[LDA] W2CuAl [Pmmm]: V/N = 14 Å³/atom
[PBEsol] Hf4RhAg [P4/mmm]: V/N = 19 Å³/atom
[r2SCAN] MnCo2Al [Fm-3m]: minimum optical phonon frequency ω_min at the Γ point (imaginary modes negative) = 246.0 cm⁻¹
[HSE06+D3(BJ)] InSb [P4/nmm], same cell size and shape as InBi: minimum optical phonon frequency ω_min at the Γ point (imaginary modes negative) = 45.09 cm⁻¹
[r2SCAN] KTiF5 [Immm] (remark: doubtful: two programs disagree under PBEsol): ε_s = 15
[OFR2] Sr2Cu2GeSi [P4mm] (remark: doubtful: it includes the strain energy of another functional's geometry): E_form = -0.4 eV atom⁻¹
[PET-OMat-S (machine-learned potential)] V2Zn2C [R-3m]: E_form = -0.3 eV atom⁻¹
[PBEsol] BeZn4S4Te [R3m], -3.6% uniaxial strain along [11-20], other dimensions held: elastic strain energy = 10.01 meV per atom, uniaxial stress (tension positive) = -4.633 GPa
[rev-vdW-DF2] CaC2 [P42/mnm]: calculated minimum direct band gap = 2.362 eV
[r2SCAN] KRb2VO4 [I-42m], P = 2.5 GPa (remark: without LO-TO splitting): highest-frequency Γ mode without LO–TO splitting = 839 cm⁻¹
[PET-OMat-S+D3(BJ) (machine-learned potential)] Li6PN [P-3m1], 2/2 superlattice: bulk elastic modulus = 53 GPa
[AM05] Al8Ga [I4/mmm] (remark: doubtful: it includes the strain energy of another functional's geometry): E_form = 0.0 eV atom⁻¹
[TASK] LiZrPdIn [F-43m]: electron effective mass m* = 0.84 m₀
[AM05] BaNbBiO6 [P312]: E_form = -2.0 eV atom⁻¹
[vdW-DF] Mg2Zn2Se3Te [C2]: electron effective mass m* = 0.15 m₀
[PBEsol] ZnIn2SnN4 [I-4]: V/N = 14 Å³/atom
[revM06] ordered CdSe0.5S0.5 [P-4m2]: V/N = 27 Å³/atom
[r2SCAN] Eu2FeH6 [Fm-3m], biaxially strained by +1% in the (001) plane, cell otherwise fixed (remark: without LO-TO splitting): highest-frequency Γ mode without LO–TO splitting = 1612 cm⁻¹
[PBEsol] CdHg4SSe4 [I-4m2]: C44 = 22.01 GPa, VRH Poisson's ratio = 0.373, longitudinal acoustic velocity (polycrystalline average) = 3.116 km s⁻¹, speed of sound (shear waves, polycrystal) = 1.400 km s⁻¹, Θ_D (elastic) = 154.9 K
[HSE03] VSe2 [P63/mmc], on the lattice of VS2: highest spin moment of any atom = 1.109 Bohr magnetons
[HSE06] SrAlZn2Si2 [P-3m1], same cell size and shape as SrMgZn2Si2: DOS within ~0.2 eV of E_F = 0.217 states/eV per atom
[r2SCAN] KLi2F3 [Immm]: crystal density = 2.676 g/cm³, mean nearest-neighbour distance = 2.025 Å, lattice constant a = 3.464 Å, lattice constant b = 4.012 Å, lattice parameter c = 9.823 Å, average K-site bond length (22 nearest neighbors) = 3.061 Å
[r2SCAN] Hf3InB [Pm-3m]: crystal density = 11.40 g/cm³, mean nearest-neighbour distance = 2.482 Å, lattice constant a = 4.584 Å, average Hf-site bond length (2 nearest neighbors) = 2.292 Å
[r2SCAN] antiperovskite Sr3SnO: lattice constant a = 5.147 Å, crystal density = 4.843 g/cm³, mean nearest-neighbour distance = 2.786 Å, d_min(O–first shell) = 2.573 Å, maximum first-shell bond length around oxygen = 2.573 Å; vs measured: a = 5.137 Å (300 K, synchrotron powder XRD), density 4.78 g/cm³ (perovskite type)
[r2SCAN] WMoPtNi [Pmmm]: V/N = 14 Å³/atom
[LDA] LiLaAg2 [R-3m]: V/N = 22 Å³/atom
[rMS-RPBEl] Ga3PAs2 [Imm2]: E_form = -0.4 eV atom⁻¹
[r2SCAN] Cu2InBTe3Se [P1]: electron effective mass m* = 0.23 m₀
[r2SCAN] TiWSi2 [Pmn21]: E_form = -0.4 eV atom⁻¹
[HSE06] Ta4N2PAs [P-6m2]: V/N = 14 Å³/atom
[LMBJ] Mg2AgInTe4 [I-42m]: electron effective mass m* = 0.22 m₀
[MACE-MPA-0+D3(BJ) (machine-learned potential)] Ba2SbAsO6 [Fm-3m]: V/N = 14 Å³/atom